DFT results

compound & space group & expt. & method & result \\
\hline
tetragonal LiSiBO4 & No. 82 & - & HSE06 hybrid DFT & calculated smallest direct band-gap energy Eg,dir 9.06 eV; calculated density 2.76 g/cc; signed distance to the hull of all other phases (positive above) -2 meV atom⁻¹ \\
monoclinic NH4PF4 & No. 12 & - & r2SCAN+D4 & calculated smallest direct band-gap energy Eg,dir 5.74 eV \\
trigonal Cs3Rb4K2As3 (cesium rubidium potassium arsenide) & No. 164 & - & HSE06 hybrid DFT & calculated smallest direct band-gap energy Eg,dir 1.66 eV \\
monoclinic Sr3MgSiP4 & No. 5 & - & HSE06 hybrid DFT & calculated smallest direct band-gap energy Eg,dir 2.07 eV \\
KNa2Be3Sb3 & P3m1 & - & HSEsol & calculated smallest direct band-gap energy Eg,dir 1.52 eV; calculated density 3.64 g/cc; signed distance to the hull of all other phases (positive above) 14 meV atom⁻¹ \\
monoclinic AgZnF4 (silver zinc fluoride) & No. 14 & - & r2SCAN+rVV10 & calculated smallest direct band-gap energy Eg,dir 1.05 eV \\
rhombohedral Mg2SeS & No. 166 & - & HSE06 hybrid DFT & calculated smallest direct band-gap energy Eg,dir 3.73 eV \\
trigonal SrBi2O6 (strontium bismuth oxide) & No. 162 & band gap = 1.93 eV (PbSb2O6 type) & r2SCANh & calculated smallest direct band-gap energy Eg,dir 2.86 eV; calculated band gap with SOC 2.70 eV; calculated density 7.01 g/cc; signed distance to the hull of all other phases (positive above) 27 meV atom⁻¹ \\
monoclinic LiBe2(BO3)F2 & No. 9 & - & r2SCAN meta-GGA & calculated smallest direct band-gap energy Eg,dir 7.87 eV \\
monoclinic CuTe2Cl & No. 14 & - & HSE06 hybrid DFT & calculated smallest direct band-gap energy Eg,dir 1.58 eV \\
tetragonal CsFeNbO4 (cesium iron niobium oxide) & No. 82 & - & r2SCAN+rVV10 & calculated smallest direct band-gap energy Eg,dir 0.84 eV \\
monoclinic Sr3Co2O5I2 & No. 12 & - & HSE06 hybrid DFT & calculated smallest direct band-gap energy Eg,dir 1.57 eV \\
Bi2InO3I3 & Pmmn & - & HSE06 hybrid DFT & calculated smallest direct band-gap energy Eg,dir 2.26 eV \\
orthorhombic CsCu2Br3 (cesium copper bromide) & No. 63 & optical gap = 3.89 eV (powder, photoluminescence excitation peak at room temperature) & HSE06 hybrid DFT & calculated smallest direct band-gap energy Eg,dir 3.09 eV \\
orthorhombic PtS2 (platinum disulfide) & No. 61 & - & r2SCAN+rVV10 & calculated smallest direct band-gap energy Eg,dir 1.40 eV \\
orthorhombic CaNbF7 (calcium niobium fluoride) & No. 59 & - & HSE06 hybrid DFT & calculated smallest direct band-gap energy Eg,dir 6.84 eV; calculated density 3.19 g/cc \\
trigonal Li2ZrN2 (lithium zirconium nitride) & No. 164 & - & HSE06 hybrid DFT & calculated smallest direct band-gap energy Eg,dir 3.52 eV \\
monoclinic NiMn2PN4 & No. 8 & - & r2SCAN meta-GGA & calculated smallest direct band-gap energy Eg,dir 0.27 eV \\
trigonal LiGeP & No. 156 & - & HSE06 hybrid DFT & calculated smallest direct band-gap energy Eg,dir 2.34 eV \\
rhombohedral CoMnF6 (cobalt manganese fluoride) & No. 148 & - & HSE06 hybrid DFT & calculated smallest direct band-gap energy Eg,dir 3.69 eV; calculated density 3.74 g/cc \\
orthorhombic RbK3Pt2Te4 (rubidium potassium platinum telluride) & No. 59 & - & HSE06 hybrid DFT & calculated smallest direct band-gap energy Eg,dir 2.20 eV \\
Bi2O2(NO3)(OH) & Cm & Bi2O2(NO3)(OH) (orthorhombic, Cmc21): optical gap = 3.26 eV (powder, hydrothermal, precursor pH 5.00, UV-vis diffuse reflectance) & optB86b-vdW & calculated smallest direct band-gap energy Eg,dir 2.83 eV \\
tetragonal BaMgHg2O4 (barium magnesium mercury oxide) & No. 140 & - & HSE06 hybrid DFT & calculated smallest direct band-gap energy Eg,dir 3.45 eV \\
triclinic NiMn2NbO6 (nickel manganese niobium oxide) & No. 1 & - & r2SCAN meta-GGA & calculated smallest direct band-gap energy Eg,dir 0.72 eV \\
tetragonal Li5NS & No. 109 & - & HSE06 hybrid DFT & calculated smallest direct band-gap energy Eg,dir 3.16 eV \\
cubic Cs2SbIBr6 & No. 225 & - & HSEsol & calculated smallest direct band-gap energy Eg,dir 0.81 eV; calculated density 4.06 g/cc; signed distance to the hull of all other phases (positive above) 89 meV atom⁻¹ \\
Cu2CdTiTe4 & P-42m & - & HSE06 hybrid DFT & calculated smallest direct band-gap energy Eg,dir 2.05 eV \\
MgSO4 & Cmcm & - & r2SCAN meta-GGA & calculated smallest direct band-gap energy Eg,dir 6.66 eV \\
monoclinic Lu4B2O9 & No. 11 & - & HSE06 hybrid DFT & calculated smallest direct band-gap energy Eg,dir 6.14 eV; calculated density 7.95 g/cc; signed distance to the hull of all other phases (positive above) 48 meV atom⁻¹ \\
cubic LiAgTe (lithium silver telluride) & No. 216 & - & HSE06 hybrid DFT & calculated smallest direct band-gap energy Eg,dir 1.62 eV \\
tetragonal CuZn2GaTe4 (copper zinc gallium telluride) & No. 121 & - & HSE06 hybrid DFT & calculated smallest direct band-gap energy Eg,dir 1.70 eV \\
monoclinic KLaNbMoO6 & No. 12 & - & HSE06 hybrid DFT & calculated smallest direct band-gap energy Eg,dir 2.25 eV; calculated density 5.93 g/cc \\